[PBE0@PBE] Cs2SnI6 double perovskite(1 1 1) slab, slab thickness = 13.9 Å: valence band maximum below the vacuum level = 6.81 eV; vs measured: Cs2SnI6 (Fm-3m): ionisation energy 5.92 eV (approximate value, X-ray photoelectron spectroscopy)
[GGA-PBEsol] tetragonal MnAu4 intermetallic (I4/m), (1 1 0) slab, slab thickness = 13.7 Å (remark: doubtful: the result may have an error that comes from the set-up or the analysis): highest spin moment of any atom = 3.966 Bohr magnetons
[RPBE] B1 PbSe(1 1 0) slab, slab thickness = 13.2 Å (remark: doubtful: it includes the strain energy of another functional's geometry): surface energy σ = 0.15 J/m2
[GGA-PBE] tetragonal niobium phosphide NbP (I4_1md): a-axis lattice constant = 3.345 angstrom, c lattice constant = 11.46 angstrom; vs measured: a = 3.34, c = 11.408 Å (β)
[LDA+U] trigonal MnZnOS(11-20) slab (P3m1), slab thickness = 7.3 Å: magnetic moment per atom = 1.25 Bohr magnetons per atom
[r²SCAN] triclinic ordered Ge0.75Si0.25 (P1), Al on the Ge site (site 1 of 9), 1 out of 18: a-axis lattice constant = 3.979 angstrom, lattice constant b = 6.849 angstrom, c lattice constant = 10.54 angstrom, average bond length at the dopant site (4 nearest neighbors) = 2.439 angstrom, relative change in volume per atom = 0.667 %
[GGA-PBEsol] orthorhombic ZrNb2 intermetallic (Fmmm), (0 1 0) slab, slab thickness = 19.7 Å: DOS at EF = 1.554 states/eV per atom
[GGA-PBEsol] RuCuAl4 (P21/m), (100) surface, 4.1 Å film: WF = 4.49 eV
[PBE+D3(BJ)] monoclinic MoReS2Se2 (Cm): volume per atom = 18.1 A^3/atom
[HSE] hexagonal GeO2: theoretical smallest valence-to-conduction band gap at the same k-point = 5.135 eV; vs measured: band gap 6.6 eV (hexagonal, quartz type)
[GGA-PBEsol] Cu2O (Pn-3m), (111) surface, 9.8 Å film: average nearest-neighbor distance ⟨dNN⟩ = 1.840 angstrom, slab thickness between the outermost nuclei = 8.724 angstrom, shortest nearest-neighbor distance = 1.818 angstrom
[GGA-PBEsol] SnSeTe, As on the Se site in a sheet, 25% As substitution: z_max − z_min of the atomic positions = 3.513 angstrom, average bond length at the dopant site (3 nearest neighbors) = 2.677 angstrom, relative variation of the area per atom = -1.934 %
[GGA-PBEsol] CdZnS2, (11-20) film, about 8 Å thick (on the ordered crystal's own axes): valence band maximum below the vacuum level = 6.13 eV
[r²SCAN] YGa3N4 (P3m1), Ge substituting for N (site 1 of 4), 25% Ge (remark: doubtful: the k-mesh, or the interpolation on it, may be too coarse): M_tot per cell = 0.086 Bohr magnetons, highest spin moment of any atom = 0.035 Bohr magnetons
[PBE0@PBE] orthorhombic In2AlP2Sb(1 0 0) slab (Imm2), slab thickness = 10.5 Å: valence band maximum below the vacuum level = 5.63 eV
[GGA-PBEsol] HfZr3C3N (R3m), Na substituting for Hf, 1 in 4: electronic DOS in a window of about ±0.4 eV centered on the Fermi energy = 0.175 states/eV per atom
[r2SCAN+D3(BJ)] sodium copper indium phosphide Na2CuInP2, (001) film, thickness: approx. 7 Å: valence band maximum below the vacuum level = 2.25 eV
[DFT-LDA] Mn3Ir intermetallic, (0001) film, ≈8 Å thick, Mn → Mg substitution at the outermost Mn sites: electronic DOS in a window of about ±0.2 eV centered on the Fermi energy = 1.009 states/eV per atom
[PET-OMat-S (machine-learned potential)] isoferroplatinum (Pt3Fe) (remark: not the ground state): volume per atom = 14.9 A^3/atom; vs measured: volume 14.42 Å³/atom (diffraction)
[GGA-PBEsol] monoclinic ordered W0.6Mo0.4(0 0 1) slab (C2/m), slab thickness = 10.0 Å: surface energy σ = 3.63 J/m2
[GGA-PBE] trigonal ordered Ba0.5Ca0.5ReH9 (P-3m1) (remark: doubtful: the cell and its end members may not have kept one structure): ΔH_mix relative to CaReH9 (P63/mmc) and BaReH9 (P63/mmc) = 3.513 meV per atom
[HSEsol] trigonal ordered W0.5Mo0.5Se1.5Te0.5 (P3m1), Sb on the Te site, 1 out of 4 (remark: doubtful): theoretical largest eigenvalue gap in the neighborhood of the Fermi level = 0.801 eV, M_tot per cell = 0.497 Bohr magnetons, highest spin moment of any atom = 0.058 Bohr magnetons
[r2SCANh] In5GaSb6 (Cm): theoretical E_gap = 0.35 eV
[DFT-LDA] orthorhombic barium strontium bismuth antimonide Ba2Sr2BiSb (Imm2): volume per atom = 38.5 A^3/atom